DFT results

- C14H12F2N6O2S (P-1, no. 2): r2SCAN+rVV10 atomic volume 9.9 Å³/atom
- MoK2F6 (P-3m1, no. 164): r2SCAN+U atomic volume 15.1 Å³/atom
- ScY2Ca3Se6 (C2/m, no. 12): r²SCAN atomic volume 24.1 Å³/atom
- Ca2LaIr (Pnma): r²SCAN atomic volume 30.8 Å³/atom
- TiCrAgSe4 (Ima2, no. 46): r²SCAN atomic volume 22.4 Å³/atom
- Mg3Ag4In (P4/mmm): r²SCAN atomic volume 18.4 Å³/atom
- PtRhLa (Imma, no. 74): r²SCAN atomic volume 19.3 Å³/atom
- NbAs (P63/mmc): r²SCAN atomic volume 17.6 Å³/atom; vs experimental value: NbAs (I41md): volume 17.39 Å³/atom (diffraction)